DFT results

Task: estimate the rVV10 result for NiSe6Br2 (#2).
Answer: volume 26.5 Å³/atom

Task: estimate the GGA-PBEsol result for matlockite-type CeOBr.
Answer: volume 20.2 Å³/atom

Q: What does GGA-PBEsol give for BAl3P3Sb (#38)?
A: The volume is 19.9 Å³/atom.

Q: What does rVV10 give for Hf3SSe2Te3 (#156)?
A: The volume is 27.9 Å³/atom.

Task: estimate the SCAN result for TaRh (#129).
Answer: volume 15.8 Å³/atom

Task: estimate the r²SCAN result for Hf2AlSiGe (#44).
Answer: volume 17.1 Å³/atom

Q: What does r²SCAN give for MAX-phase Ti2AlN (+1% uniaxial strain parallel to [1-100])?
A: The volume is 13.1 Å³/atom.

Q: What does GGA-PBEsol give for CdAsS2Br (C2/m)?
A: The volume is 22.7 Å³/atom.

Q: What does LDA give for Ag2HgI4 (silver mercury iodide) (#111)?
A: The volume is 34.3 Å³/atom.
As measured, it has a volume of 36.41 Å³/atom (diffraction).

Q: What does PET-OMat-S+D3(BJ) (machine-learned potential) give for VBiO5 (C2/c) (+1.5% biaxial strain in the (001) plane)?
A: The volume is 16.2 Å³/atom.

Q: What does HSE12s+SOC give for Co4PtAl5 (P4/mmm)?
A: The volume is 11.6 Å³/atom.

Task: estimate the CHGNet 0.3.0 (machine-learned potential) result for MoN (molybdenum mononitride) (#160).
Answer: volume 10.2 Å³/atom
In the lab, MoN (P63mc) shows a volume of 10.01 Å³/atom (diffraction).

Task: estimate the GGA-PBEsol result for Cs4Na2PAs (P-6m2).
Answer: volume 37.9 Å³/atom

Q: What does GGA-PBEsol give for W5VN6 (#187)?
A: The volume is 9.8 Å³/atom.

Q: What does HSEsol give for CdAlSiN3 (#4) ((100) in-plane biaxial strain of +3%)?
A: The volume is 11.6 Å³/atom.

Task: estimate the r²SCAN result for anti-K2NiF4-type Ba4Bi2O.
Answer: volume 37.6 Å³/atom